Simulation summary

| compound | symmetry | case | expt. | method | remark | result |
|---|---|---|---|---|---|---|
| CuCo2S4 | I41/amd | Ga substituting for Cu, 1 in 4 | - | DFT-PBE | - | near-Fermi-level density of states (DOS, window half-width ≈ 0.4 eV) 0.326 states/eV per atom |
| CuCr2Se4 (copper chromium selenide) | #227 | neutral N in an interstitial position, 28-atom supercell | - | DFT-PBEsol | - | near-Fermi-level density of states (DOS, window half-width ≈ 0.4 eV) 0.289 states/eV per atom; spin polarization P close to the Fermi level 67.64 %; net spin magnetic moment per cell 19.2 μB; highest spin magnetic moment among all atomic sites 3.061 μB |
| Ta2W2Mo | R3m | - | - | DFT-PBEsol | - | near-Fermi-level density of states (DOS, window half-width ≈ 0.4 eV) 0.502 states/eV per atom |
| intermetallic MgSnBi2 | #160 | neutral Bi-site vacancy (next to 3 Mg and 1 Sn), 28-atom supercell | - | PBE+D3(BJ) | - | near-Fermi-level density of states (DOS, window half-width ≈ 0.4 eV) 0.242 states/eV per atom |
| fluorite-type NiSi2 | - | neutral Ni-site vacancy, 24-atom supercell | - | optB88-vdW | - | near-Fermi-level density of states (DOS, window half-width ≈ 0.4 eV) 0.278 states/eV per atom |
| WNbSSe3 | #156 | - | - | vdW-DF-C09 | doubtful | near-Fermi-level density of states (DOS, window half-width ≈ 0.4 eV) 0.396 states/eV per atom |
| Ta2NbN3 (tantalum niobium nitride) | #44 | - | - | PW91 | - | near-Fermi-level density of states (DOS, window half-width ≈ 0.4 eV) 0.118 states/eV per atom |
| GaInSbAs | #160 | Pb-on-In substitution, substituted fraction x = 1/7 | - | SCAN | doubtful | near-Fermi-level density of states (DOS, window half-width ≈ 0.4 eV) 0.182 states/eV per atom |
| SrAl2Si2 (strontium aluminum silicide) | #164 | In-on-Si substitution, substituted fraction x = 1/12 | - | DFT-PBE | - | near-Fermi-level density of states (DOS, window half-width ≈ 0.4 eV) 0.194 states/eV per atom |
| CsCl-type CuY | - | - | C11 = 113.4 GPa (300 K, experiment quoted from Morris et al. 2004), C12 = 48.4 GPa (300 K, experiment quoted from Morris et al. 2004), C44 = 32.3 GPa (300 K, experiment quoted from Morris et al. 2004) | AM05 | - | near-Fermi-level density of states (DOS, window half-width ≈ 0.4 eV) 0.700 states/eV per atom; isotropic shear modulus μ (Hill approximation) 41.19 GPa; Hill Young's modulus EH 106.2 GPa; C11 130.9 GPa; C12 60.44 GPa; C44 45.72 GPa |
| Ge5SiC2 | #156 | As-on-Ge substitution (next to 3 Ge and 1 Si), substituted fraction x = 1/20 | - | DFT (LDA) | - | near-Fermi-level density of states (DOS, window half-width ≈ 0.4 eV) 0.166 states/eV per atom |
| NaMnP (sodium manganese phosphide) | #129 | - | ordered moment = 3.63 μB (powder, for Mn, 15 K, neutron diffraction) | DFT-PBE | - | near-Fermi-level density of states (DOS, window half-width ≈ 0.4 eV) 0.595 states/eV per atom; spin polarization P close to the Fermi level -27.79 %; highest spin magnetic moment among all atomic sites 1.527 μB |
| TaWC | P3m1 | neutral W-on-Ta antisite, 27-atom cell | - | WC | - | near-Fermi-level density of states (DOS, window half-width ≈ 0.4 eV) 0.364 states/eV per atom |
| BaPtP (barium platinum phosphide) | #198 | Te-on-P substitution, dopant: Te, 25% | - | RPBE | - | near-Fermi-level density of states (DOS, window half-width ≈ 0.4 eV) 0.443 states/eV per atom |
| Pt | #225 | Ag on a lattice site, substituted fraction x = 1/27 | - | DFT (LDA) | - | near-Fermi-level density of states (DOS, window half-width ≈ 0.4 eV) 1.484 states/eV per atom |
| VF3 | R-3c | Hf substituting for V, 25% Hf | - | DFT-PBE | doubtful | near-Fermi-level density of states (DOS, window half-width ≈ 0.4 eV) 0.449 states/eV per atom; spin polarization P close to the Fermi level 100 % |
| intermetallic TaNbAl6 | #123 | - | - | DFT-PBE | - | near-Fermi-level density of states (DOS, window half-width ≈ 0.4 eV) 0.170 states/eV per atom |
| PtPd2NiGe4 (platinum palladium nickel germanide) | #6 | As-on-Ge substitution (next to 2 Ni, 3 Pd and 1 Pt), dopant: As, 25% | - | DFT (LDA) | - | near-Fermi-level density of states (DOS, window half-width ≈ 0.4 eV) 0.391 states/eV per atom |
| intermetallic TiAl3 | #12 | Sc-on-Ti substitution, substituted fraction x = 1/6 | - | PW91 | - | near-Fermi-level density of states (DOS, window half-width ≈ 0.4 eV) 0.590 states/eV per atom |
| orthorhombic NiGe | - | (010) surface, 6.9 Å slab | - | DFT (LDA) | - | near-Fermi-level density of states (DOS, window half-width ≈ 0.4 eV) 0.501 states/eV per atom |
| SnTi2CN2 | #156 | neutral N-site vacancy (next to 6 Ti), 24-atom supercell | - | DFT-PBE | - | near-Fermi-level density of states (DOS, window half-width ≈ 0.4 eV) 0.352 states/eV per atom |
| WTiO4 (tungsten titanium oxide) | #44 | - | - | r2SCAN+SOC | - | near-Fermi-level density of states (DOS, window half-width ≈ 0.4 eV) 0.275 states/eV per atom |
| Ti4Si3Ge | #69 | - | - | DFT-PBE | - | near-Fermi-level density of states (DOS, window half-width ≈ 0.4 eV) 0.641 states/eV per atom |
| TiSnTe4 (titanium tin telluride) | #156 | In-on-Sn substitution, substituted fraction x = 1/4 | - | r2SCAN+rVV10 | - | near-Fermi-level density of states (DOS, window half-width ≈ 0.4 eV) 0.500 states/eV per atom |